1. trigonal Ga₂SeS (P3̄m1), two-dimensional structure, 1 layer thick: PBE+D3(BJ) mean distance to the nearest neighbour 2.420 Å, height between the outermost atoms 4.750 Å, lattice constant a 3.692 Å
2. cubic Ti₆Ir₇Al₁₆ (Fm3̄m), Al-site Sn (Sn_Al) (9-fold site), substitution level 1/16: LDA density of states within about 0.4 eV of the Fermi level 0.438 states/eV per atom
3. MnP-type NiSi, Si-site Ge (Ge_Si), 25% Ge doping: r2SCAN density of states within about 0.4 eV of the Fermi level 0.276 states/eV per atom
4. ScSb, (001)-oriented slab, approx. thickness 12 Å, Lu instead of the outermost Sc: PBE work function 4.14 eV
5. rhombohedral Si₂GeSn (R3m), Sn-site As (As_Sn), substitution level 1/7: PBEsol (remark: doubtful) substitution energy -0.03 eV
6. monoclinic Cd₂Al₃GaSe₈ (C2): LDA hole mass (harmonic mean over directions) 0.391 m_e
7. orthorhombic Cd₂Ca₂AsPCl₂ (Pmm2): PBE density 3.506 g/cm³, mean distance to the nearest neighbour 2.682 Å, mean distance from As to its 5 nearest neighbours 2.852 Å, mean distance from P to its 5 nearest neighbours 2.798 Å
8. beta-Si₃N₄ (P6₃/m): r2SCAN (remark: doubtful: it includes the strain energy of another functional's geometry) formation energy -1.33 eV per atom; vs measured: formation enthalpy = -828 kJ/mol (powder, 298.15 K, fluorine combustion calorimetry)
9. tetragonal CaO (I4/mmm), Ca-site Y (Y_Ca), +3% (001) epitaxial strain, dopant fraction 1/16: PBE lattice constant a 3.524 Å, lattice constant c 4.738 Å, mean distance from the doped site to its 6 nearest neighbours 2.363 Å, change in volume per atom -0.251 %
10. hexagonal CaFI (P6₃/mmc), (112̄0) surface plane, 5.5 Å thick film: LDA electron affinity 1.64 eV
11. delta-GaSe (P63mc), sheet, 1 layer: r2SCAN+D3(BJ) electron affinity 3.59 eV; vs measured: GaSe (phase not stated): electron affinity = 3.35 eV
12. orthorhombic LiLaSnP₂ (Pmmm), neutral P vacancy defect (v_P), 30-atom supercell, referenced to the pure elements: PBEsol formation energy 1.14 eV
13. In2GaPAs2 (P3m1), neutral As interstitial, 24-atom cell, from the pure elements: PBE (remark: doubtful) formation energy 2.12 eV
14. hexagonal ZrN (P6₃/mmc), neutral Zr vacancy defect (v_Zr), 36 atoms per supercell: r2SCAN density of states within about 0.4 eV of the Fermi level 0.266 states/eV per atom
15. Ge3Si (R3m), (11-20) surface, 10.0 Å film, hydrogen-capped: HSE06@PBE electron affinity 3.30 eV
16. rhombohedral Sr₂PbAl₃Ge₃H₃ (R3): LDA volume 18.3 Å³ per atom